CHGNet 0.3.0 (machine-learned potential) gives La3Ti2N3O4 (No. 119) a volume of 13.5 Å³ per atom.
r²SCAN+D3(BJ)-ATM gives BaZnOS (No. 63) (-2% axial strain in the [100] direction) a volume of 19.1 Å³ per atom. Experimentally, unstrained BaZnOS (Cmcm) has a volume of 19.47 Å³/atom (240 K, diffraction).
MACE-MPA-0+D3(BJ) (machine-learned potential) gives Zn2SSe (R3m) a volume of 21.1 Å³ per atom.
r2SCAN meta-GGA predicts that Cu6SbAsSe8 (No. 38) (biaxial ε_∥ = +0.75%, (001) plane) has a volume of 22.2 Å³ per atom.
SevenNet-l3i5 (machine-learned potential) gives ZnMnAs (No. 129) a volume of 16.1 Å³ per atom.
DFT (PBE) gives Fe (Fm-3m) (remark: doubtful) a volume of 10.3 Å³ per atom. In the lab, it shows a volume of 11.58 Å³/atom (diffraction).
SCAN gives ordered Hg0.5Cd0.5Se0.5Te0.5 (No. 25) a volume of 31.7 Å³ per atom.
DFT (PBEsol) predicts that ordered AgInSe1.75S0.25 (No. 160) has a volume of 21.4 Å³ per atom.
DFT (PBE) predicts that cubic CeO2 (-1% axial strain in the [110] direction) has a volume of 13.6 Å³ per atom. Experimentally, unstrained CeO2 (Fm-3m) has a volume of 13.18 Å³/atom (298 K, diffraction).
r2SCAN meta-GGA gives KPrH2 (No. 164) (remark: doubtful) a volume of 19.4 Å³ per atom.
r2SCAN meta-GGA predicts that FeNi3 (P4/mmm) has a volume of 10.9 Å³ per atom. In experiments on FeNi3 (Pm-3m), the volume is 11.14 Å³/atom (diffraction).
DFT (PBEsol) predicts that CeAlSn (No. 109) has a volume of 24.9 Å³ per atom.
PET-OMAD-S (machine-learned potential) gives Ta2O5 (Cmmm) (-0.8% biaxial strain in the (001) plane) a volume of 13.6 Å³ per atom. Experimentally, unstrained Ta2O5 (Pmmm) has a volume of 12.73 Å³/atom (diffraction).
SevenNet-0 (machine-learned potential) predicts that BaSrSnTiO6 (No. 47) (+1.5% axial strain in the [001] direction) has a volume of 13.6 Å³ per atom.
PET-OMat-S (machine-learned potential) predicts that TiW (Cmmm) has a volume of 16.2 Å³ per atom.
DFT (PBEsol) gives ordered Ta1.5Nb0.5O5 (No. 6) (biaxial ε_∥ = +4.5%, (100) plane) a volume of 14.6 Å³ per atom.
PW91 predicts that Hf4WSi5 (R-3m) has a volume of 18.6 Å³ per atom.
EAM (force field) gives CsCl-type CoFe (at 3 GPa) a volume of 11.2 Å³ per atom. Experiment gives CoFe (Pm-3m) at ambient pressure a volume of 11.66 Å³/atom (diffraction).
MACE-MPA-0 (machine-learned potential) gives HfVO4 (No. 14) (+1.6% axial strain in the [010] direction) a volume of 11.6 Å³ per atom.
GFN1-xTB (tight binding) predicts that ordered GaP0.2As0.8 (No. 160) (biaxial ε_∥ = +1%, (0001) plane) has a volume of 24.0 Å³ per atom.
DFT (PBE) gives Hf4CN2 (I4/mmm) a volume of 13.6 Å³ per atom.
MACE-MPA-0 (machine-learned potential) predicts that AgAlSn (No. 107) has a volume of 20.8 Å³ per atom.
Stillinger-Weber (force field) predicts that CdZn5S6 (No. 156) has a volume of 20.6 Å³ per atom.
PET-OMAD-S (machine-learned potential) gives ZnSnPAs (No. 24) a volume of 23.6 Å³ per atom.